Computed values

GFN1-xTB (tight binding) gives Sn2GeSi (P-4m2) (+1% uniaxial strain along [110]) an energy relative to the unstrained cell of 0.366 meV/atom and a uniaxial stress, positive in tension of 0.441 GPa. r²SCAN gives β-Mg<sub>2</sub>P<sub>2</sub>O<sub>7</sub> (C2/m) a density of 3.178 g/cm³, a mean distance to the nearest neighbour of 1.619 Å, a lattice constant a of 6.437 Å, a lattice constant b of 8.264 Å, a lattice constant c of 4.499 Å and a β of the conventional cell of 103.6 °. Measurements on Mg2P2O7 (monoclinic, P21/c) find a density of 3.06 g/cm³. GGA-PBE gives Y<sub>3</sub>Sc<sub>2</sub>AlN<sub>6</sub> (P3m1) (P3m1 ordering, 29% unlike pairs) a volume of 12.6 Å³ per atom. HSE06+D3(BJ)-ATM gives YLuO<sub>3</sub> (R-3c) a theoretical band gap of 4.92 eV. GGA-PBEsol predicts that Cs<sub>4</sub>SnS<sub>4</sub> (P-43m) has a theoretical band gap of 2.32 eV. GGA-PBE gives ordered Hf<sub>0.5</sub>Ti<sub>0.5</sub>VSi<sub>2</sub> (Pm) ([100]–[010] shear strain: +1.5%) a density of states within about 0.2 eV of the Fermi level of 0.622 states/eV per atom. GGA-PBE predicts that CdZn7S8 (P3m1) has a theoretical smallest direct gap of 1.572 eV. GGA-PBE gives LaFeNi4 (P-6m2) a net magnetic moment of 0.63 μB per atom. PET-OMAD-S (machine-learned potential) gives Ni<sub>3</sub>Zn<sub>2</sub>Al (P4/mmm) (uniaxial strain ∥ [110]: +2.4%, transverse dimensions constant) an energy relative to the unstrained cell of 4.885 meV/atom and a uniaxial stress, positive in tension of 5.614 GPa. optB86b-vdW predicts that Al<sub>2</sub>Ni (Fm-3m) (lattice parameters set to Al<sub>2</sub>Cu values) has a theoretical band gap of 0.00 eV. GLLB-SC gives InAl2N3 (P3m1) a theoretical smallest direct gap of 2.350 eV. HSE06@PBE gives Hf<sub>3</sub>SiO<sub>8</sub> (P-4m2) a theoretical smallest direct gap of 3.465 eV. DFT-LDA predicts that CaCu<sub>2</sub>Si<sub>2</sub> (I4/mmm) (at 4 GPa) has a lattice constant a of 3.923 Å, a lattice constant c of 9.638 Å, a density of 5.002 g/cm³, a mean distance to the nearest neighbour of 2.459 Å, a shortest distance from Ca to its first shell of neighbours of 3.006 Å and a longest distance from Ca to its first shell of neighbours of 3.107 Å. When CaCu2Si2 (I4/mmm) at ambient pressure is measured, a = 4.04, c = 10 Å. MACE-MPA-0 (machine-learned potential) predicts that AlTaRuCo5 (Pmm2) has a shear modulus (Hill average) of 76.29 GPa, a Young's modulus (Hill average) of 202.9 GPa, a Poisson's ratio (Hill average) of 0.330, a longitudinal speed of sound in a polycrystal of 5.419 km/s, a transverse speed of sound in a polycrystal of 2.731 km/s and an elastic Debye temperature of 395.5 K. PBE+D3(BJ) predicts that WTiO<sub>4</sub> (P-6m2) (remark: doubtful) has a density of states within about 0.2 eV of the Fermi level of 0.155 states/eV per atom. PBE+D3(BJ) predicts that ordered AuGaS<sub>0.5</sub>Se<sub>1.5</sub> (P3m1) (lattice parameters set to In<sub>2</sub>Ga<sub>2</sub>SSe<sub>3</sub> values) has a density of states within about 0.2 eV of the Fermi level of 0.553 states/eV per atom. GGA-PBE gives ErTaO<sub>4</sub> (I-4m2) (remark: doubtful) a density of states within about 0.2 eV of the Fermi level of 0.915 states/eV per atom. GGA-PBEsol gives InAl<sub>3</sub>NAs<sub>3</sub> (Cm) (+3% equibiaxial strain in (001)) a longest distance from As to its first shell of neighbours of 2.685 Å and a strain normal to the (001) plane of -3.675 %. GGA-PBE gives FeCoP (Pnma) a net magnetic moment of 0.68 μB per atom. MACE-MPA-0 (machine-learned potential) gives AuAgSc2 (Fm-3m) a longitudinal speed of sound in a polycrystal of 3.941 km/s, a transverse speed of sound in a polycrystal of 2.113 km/s and an elastic Debye temperature of 258.5 K. GGA-PBEsol predicts that TaN (P6<sub>3</sub>/mmc) (lattice parameters set to MoN values) has a density of states within about 0.2 eV of the Fermi level of 0.245 states/eV per atom and a mean Fermi velocity of 5.436 10⁵ m/s. r²SCAN gives ordered InP<sub>0.25</sub>As<sub>0.5</sub>Sb<sub>0.25</sub> (P3m1) (P3m1 ordering, 40% unlike pairs) a theoretical band gap of 0.00 eV. GGA-PBE predicts that TaMoS<sub>4</sub> (P-6m2) (at 6 GPa) has a density of states within about 0.2 eV of the Fermi level of 0.401 states/eV per atom. PET-MAD-S 1.6 (machine-learned potential) gives NbTi<sub>3</sub>Si<sub>2</sub>Ge<sub>2</sub> (Pm) (biaxially strained by +3% in the (001) plane, cell otherwise fixed) an energy relative to the unstrained cell of 22.76 meV/atom and a mean in-plane stress, positive in tension of 7.146 GPa.